## CuAlTe2 in Amm2, #38
LDA results
D(E) averaged from about 0.2 eV below to about 0.2 eV above EF: 0.233 states/eV per atom
average vF: 8.906 10⁵ m/s

## wurtzite GaP in P63mc
GW (G0W0 from PBE) results
theoretical energy gap: 2.0 eV
expt.: GaP (wurtzite, P63mc): band gap = 2.13 eV (nanostructure, 4 K)

## SnTe2 in Fd-3m, #227, +3% (001) biaxial strain
LDA results
D(E) averaged from about 0.4 eV below to about 0.4 eV above EF: 0.647 states/eV per atom
average in-plane stress (σxx + σyy)/2 (tensile > 0): 0.894 GPa

## ordered AlP0.5As0.25Sb0.25 in Pmm2, #25, P = 1.5 GPa
GGA-PBE results
lattice parameter a: 4.026 Å
unit-cell edge length b: 8.062 Å
cell length c: 5.698 Å
D_calc: 3.291 g cm⁻³
mean nearest-neighbor separation: 2.436 Å

## AgGaSSe, freestanding sheet, same cell size and shape as InGaSSe
PBE+D4 results
D(E) averaged from about 0.2 eV below to about 0.2 eV above EF: 0.623 states/eV per atom

## ordered Hf0.5Zr0.5O2 in P-4m2, #115, +0.5% (110) biaxial strain
PBE0 results
theoretical direct gap Eg,dir: 6.716 eV

## K2CuF4 in P21/c, #14
r²SCAN results
remark: doubtful
lattice parameter a: 3.585 Å
conventional unit cell angle β: 91.21 °

## ordered W0.5Mo0.5SSe in P-6m2, #187
PBE+D3(BJ) results
compression modulus: 60 GPa